DFT results

Compound & Space group & Case & Theory & Result & measured \\
\hline
BAl4As5 & I-4 & - & HSE06 & calculated lowest direct bandgap 2.450 eV & - \\
GaAl5As6 & P3m1 & - & optB86b-vdW & calculated lowest direct bandgap 1.291 eV & - \\
magnesium hexafluorotitanate & Fm-3m & - & evGW@r2SCAN & calculated lowest direct bandgap 11.80 eV & - \\
TeBr3 & Cm & at 2 GPa & LC-ωPBE & calculated lowest direct bandgap 7.291 eV & - \\
BaMg2As2O8 & R-3 & at 4.5 GPa & PBEsol & calculated lowest direct bandgap 3.647 eV & - \\
HgSc2Se2Te2 & C2 & +3% biaxial strain in the (001) plane, other dimensions held & r2SCAN0 & calculated lowest direct bandgap 2.902 eV & - \\
Mg3PI3 & Pm & - & TASK & calculated lowest direct bandgap 4.558 eV & - \\
zinc telluride & P4_2/mnm & - & PBEsol & calculated lowest direct bandgap 1.383 eV & ZnTe (F-43m): band gap 2.26 eV (298 K) \\
NaAsSe2 & R3m & - & PBE0 & calculated lowest direct bandgap 2.453 eV & NaAsSe2 (Pc): optical gap 1.87 eV (roughly, from a Tauc plot that assumes a direct gap, at room temperature, by diffuse reflectance, on a powder) \\
Cu2GeSTeSe & P21 & on the lattice of Cu2SnSTeSe & HSE06 & calculated lowest direct bandgap 0.587 eV & - \\
zinc titanium nitride & I-42d & +3% biaxial strain in the (001) plane & HSE06 & calculated lowest direct bandgap 3.612 eV & - \\
Ga5P3As2 & Imm2 & - & HISS & calculated lowest direct bandgap 2.381 eV & GaP0.6As0.4 (alloy, F-43m): smallest direct gap 2.16 eV (polycrystal, 1e+17 carriers per cm³, 300 K, electroreflectance) \\
Li2NaInCl6 & R3 & -2.4% biaxial strain in the (10-10) plane & evGW@r2SCAN & calculated lowest direct bandgap 7.316 eV & - \\
Rb5AuI4 & I4/mmm & +1.5% biaxial strain in the (001) plane & HSE06 & calculated lowest direct bandgap 3.534 eV & - \\
Al4S4TeSe & Cm & -3% biaxial strain in the (100) plane & HSE06+D3(BJ) & calculated lowest direct bandgap 1.683 eV; strain-induced change in total energy 20.95 meV atom⁻¹; mean biaxial stress (tension positive) -5.543 GPa & - \\
Y2ScInN4 & Cmmm & at 7.5 GPa & r2SCAN & calculated lowest direct bandgap 1.243 eV & - \\